Computed values

Q: What does HSE06 give for K in an interstitial position in 2H-molybdenum diselenide (using elemental reference phases for the atomic chemical potentials) (remark: a lower state may be missing; not checked against measurements)?
A: The formation energy (E_F = E_g/2) is 1.19 eV, the energetically most favorable charge state, Fermi level halfway between VBM and CBM is 1 e and the charge-state +1 formation energy (E_F at the VB maximum) is 0.48 eV.

Q: What does ωB97M-V/SMD//B3LYP-D4 with no outer waters give for the dication [Co(C2HO4)(H2O)5]²⁺ in water (octahedral, singlet, ligand bound by 1 carboxyl O, protonated at carboxyl O; ligand, in any protonation state: oxalate)?
A: The Co-O(carboxyl) bond order (Wiberg) is 0.43, the lowest Co–OH2 Wiberg bond index is 0.32 and the largest Co–water Wiberg bond order is 0.39.

Task: estimate the HSE06 result for oxygen interstitial near the heterointerface of an amorphous HfO2 film on amorphous In3GaZn2O8 (0.8 Å into the amorphous HfO2 from interface 2, bonded to 3 Hf + 1 Zn at charge 0, bonded to 3 Hf + 1 Zn at charge -2, Fermi level at the VBM of amorphous In3GaZn2O8, against O2 molecules) (remark: one site in one model; not checked against measurements).
Answer: E_f (q = 0) 0.87 eV, E_f (q = -1) 3.12 eV and E_f (q = -2) 4.72 eV

Q: What does RPBE//rev-vdW-DF2 give for the reaction SiH3CH3* → CH3* + SiH3* on Si-terminated IrSi(011) (axes b < a < c) precovered with 4.4 PF3 per nm² (supercell area of 1.57 nm²) (remark: the reactant is unbound in this method, so this means little)?
A: The activation energy from the adsorbed reactant is 2.90 eV.

Task: estimate the BEEF-vdW on rev-vdW-DF2 geometries result for an ordered monolayer of the phosphonic acid C7H9O3P (R-PO(OH)2 → RPO3H* + H*, R = benzyl, H* on a surface anion) on bare monoclinic HfO2(-111) (remark: not checked against measurements; a small difference, which magnifies errors; at one density or more, a proton has passed between the heads, so the equation gives their average form; at one density or more, protons moved, so the layer isn't quite the equation's product).
Answer: energy change per molecule added on taking the packing density from 2.29 to 4.58 per nm² (negative if energy is released) -1.2 eV

Task: estimate the LC-ωPBE-D3(BJ)/SMD//B3LYP-D4 result for the aqueous reaction HF + Si(OH)3(CH2Si(OH)3) → Si(OH)3(CH3) + SiF(OH)3 (undissociated molecules at 1 mol/L in pure water, no explicit solvent) (remark: checked against only a few measurements; the continuum hydrates HF too weakly).
Answer: G(products) − G(reactants) at 25 °C -119.7 kJ mol⁻¹

Task: estimate the PBEsol result for diffusion of the pair of substitutional Ru and a vacancy on Al sites along the Σ5 (210)[001] symmetric tilt grain boundary in L12 Al3Sc (remark: not checked against measurements; may depend on the cell's width).
Answer: diffusion barrier along [1-20] 2.57 eV, lowest activation energy for migration along the boundary minus that in the bulk -0.33 eV and migration barrier in the easiest direction minus the bulk's, plus the segregation energy -2.41 eV

Q: What does r²SCAN give for a Hf substitutional on Ga next to H in an interstitial position in beta-gallium oxide in C2/m (0 charge state, on the gallium site with 6 oxygen neighbors between 1.94 and 2.07 Å) (remark: such values missed their lab check)?
A: The initial-state O 1s core-level shift (CLS) in binding energy vs. pristine bulk, mean over 2 atoms 1.8 Å from the defect centre is -0.17 eV, the O 1s E_B(defective) − E_B(pristine) in the initial-state picture for an atom 2.4 Å from the defect centre is 0.12 eV, the O 1s E_B(defective) − E_B(pristine) in the initial-state picture for an atom 2.5 Å from the defect centre is 0.32 eV, the O 1s E_B(defective) − E_B(pristine) in the initial-state picture for an atom 2.6 Å from the defect centre is -0.32 eV, the O 1s E_B(defective) − E_B(pristine) in the initial-state picture for an atom 2.8 Å from the defect centre is -0.08 eV and the initial-state O 1s core-level shift (CLS) in binding energy vs. pristine bulk, mean over 2 atoms 3.1 Å from the defect centre is -0.03 eV.

Q: What does r²SCAN give for platinum silicide in Pnma (structure type MnP, b < a < c, shear plane (010), shear direction [100], all other σ_ij = 0) (remark: in r2SCAN the structure is unstable, or nearly so, even before it's strained; the structure may change to another form before the highest stress)?
A: The Cauchy shear stress τ under 30.6% shear deformation is 6.63 GPa, the Cauchy shear stress τ under 31.5% shear deformation is 6.60 GPa, the Cauchy shear stress τ under 35% shear deformation is 6.96 GPa, the Cauchy shear stress τ under 38.5% shear deformation is 7.50 GPa and the Cauchy shear stress τ under 42% shear deformation is 7.83 GPa.

Q: What does r2SCAN ΔSCF on r2SCAN+rVV10 geometries give for an F atom (bonded to Mo, and to Ti of the surface; F-Mo 2.06 Å, F-surface Ti 2.07 Å) of intact adsorbed MoF6 on surface-hydroxylated anatase TiO2(001) (4.7 OH_t/nm²) (0.78 nm⁻² coverage) (remark: not checked against measurements; the real surface's full reconstruction is left out; at best metastable, as a reacted form is lower)?
A: The chemical shift ΔE_b of the fluorine 1s binding energy relative to fluorine bonded to molybdenum in MoF6 vapour is -2.56 eV, the initial-state contribution to the fluorine 1s chemical shift from fluorine bonded to molybdenum in MoF6 vapour is -1.25 eV and the core-hole screening part of the F 1s CLS relative to F bonded to Mo in an isolated MoF6 molecule is -1.31 eV.

Task: estimate the ωB97M-V/SMD//B3LYP-D4 result for H3PO4-induced Ga–O cleavage of Ga(OH)2(H2O)–OZn(OH)(H2O)2 in the aqueous phase (cluster representing an oxide of In, Ga, Zn or Sn, such as IGZO or ITO) (reactants plus 3 explicit H2O, etchant conc. 1 M, direct non-adduct route) (remark: this method missed its lab check; another path, with a much lower barrier, may be taken instead; the metal has fewer neighbors than in many solids, so may react far more easily than its film; the metal may hold too few waters; ωB97M-V's barriers on metals are below measured ones; forms with a further bridge, which can be much lower, were left out).
Answer: Gibbs free energy of activation ΔG‡ at 25 °C for the greatest climb from the reactants or any previously reached minimum 39.5 kJ mol⁻¹ and log10 of the per-bond transition state theory rate in s⁻¹ at 25 °C in 1 M etchant 5.9

Q: What does RPBE give for zirconium nitride in Fm-3m (with an isotropic external pressure maintained at 8 GPa)?
A: The length of lattice vector a is 4.571 Å.
In experiments on ZrN (Fm-3m) at ambient pressure, a = 4.57 Å.

Task: estimate the PBEsol on HSE06 geometries result for an Al substitutional on Mg next to a Ti substitutional on Mg in magnesium oxide in Fm-3m (charge 0, spin 3/2, about C2v symmetry, nucleus: O with 5 Mg at 2.00 to 2.10 Å and 1 Ti at 2.23 Å, 2.23 Å from the atom with the most spin, mean of 2 alike, the higher in isotropic coupling's size of 2 such) (remark: not a gapped ground state in this method).
Answer: ¹⁷O isotropic hyperfine coupling constant -6.88 MHz, A_dip(¹⁷O) (A∥ = A_iso + 2A_dip) 1.19 MHz, electric quadrupole interaction constant eQV_zz/h of O-17 0.08 MHz and spin density integrated over the atom's Voronoi cell 0.063 electrons

Task: estimate the r²SCAN result for a Ga atom (bonded to 4 O; 3.88 Å from the defect) at an O vacancy holding two H (charge +2; as one H on metal and a hydroxyl; the missing O was bonded to 3 Ga; nearest metals Ga at 1.9 Å, Ga at 1.9 Å, Ga at 3.1 Å, Ga at 3.8 Å and Ga at 3.9 Å) in non-crystalline In-Ga oxide of metal composition In:Ga = 1:5 (remark: not checked against measurements; a learned potential made the glass; without the cell's charged background, about 0.2 eV higher per unit of positive charge; with the core hole its sign may differ).
Answer: Ga 1s BE shift (initial state only) vs. mean Ga BE of the defect-free film 0.54 eV and defect-induced initial-state shift in the Ga 1s binding energy of the same atom 0.10 eV

Task: estimate the r2SCAN+rVV10 on rescaled r2SCAN geometries result for He trapped at a vacancy of O in IrO2 in P42/mnm (He next to 5 O and 2 Ir) (remark: not checked against measurements).
Answer: E_b of interstitial He to the vacancy (no ZPE, E_b > 0 for attraction) 0.14 eV and trapping energy of interstitial helium at the vacancy (positive if trapping is favourable, including r2SCAN zero-point energy) 0.14 eV

Task: estimate the rev-vdW-DF2 with HSE06 band edges result for a Ca substitutional on Zr in zircon (ZrSiO4) (using elemental reference phases for the atomic chemical potentials) (remark: not checked against measurements).
Answer: formation energy (E_F = E_g/2) 3.26 eV and energetically most favorable charge state, Fermi level halfway between VBM and CBM -2 e